Simulation summary

NaNbOCl4 (C2) by r2SCAN+rVV10 → energy of formation -2.0 eV/atom
MgO2 (P63/mmc) by DFT-HSE06 → calculated least direct gap 4.92 eV, density 3.14 g/cm³, energy above competing phases 230 meV/atom; vs expt.: MgO2 (Pa-3): optical gap = 4.41 eV (nanostructure, UV-Vis absorption), density = 3.3 g/cm³
cubic ZnIn2S4 (Fd-3m) by DD-r2SCANH with spin-orbit coupling → calculated band gap 2.8 eV; vs expt.: band gap = 2.0 eV (powder, UV-vis absorption edge)
KGeF3 (Pnma) by DFT-r2SCAN → calculated band gap 5.0 eV
Ni2In3 (P-3m1) by anisotropic Eliashberg theory in r2SCAN → superconducting temperature by anisotropic Eliashberg theory in r2SCAN 0.0 K
LiBaBi (Pnma) by DFT-PBEsol → mean linear thermal expansion at 300 K in the full quasi-harmonic approximation by PBEsol 24.1 10⁻⁶/K, share of the other modes' expansion at 300 K that stiffening modes cancel, by PBEsol 0.0 %, adiabatic warming under pressure at 300 K by PBEsol 15.3 K/GPa
ZrCoAl5 (P4/mmm) by DFT-r2SCAN → phonon-limited resistivity at 300 K along the best direction in r2SCAN 8.09 μΩ cm, ratio of the highest to the lowest resistivity by direction in r2SCAN 1.8, phonon-limited resistivity at 77 K by Ziman's formula in r2SCAN 0.89 μΩ cm, rise of the phonon-limited resistivity with temperature at 300 K in r2SCAN 0.40 % per K, Drude lifetime of the electrons at 300 K in r2SCAN 22.0 fs, plasma energy in r2SCAN 4.84 eV
Li3VO4 (P63mc), temperature: 300 by Boltzmann equation in r2SCAN → mean lattice thermal conductivity in r2SCAN at 300 K 15.9 W/(m K)
ScCoAl5 (P4/mmm) by DFT-PBE → energy of formation -0.5 eV/atom
NbPO5 (P-1), no spin by DFT-r2SCAN → density 3.34 g/cm³, cohesive energy 6.08 eV/atom
tetradymite-type Hf2PTe2 (R-3m) by r2SCAN+rVV10 → energy of formation -1.2 eV/atom
YNiPO (P4/nmm) by DFT-r2SCAN → energy of formation -2.1 eV/atom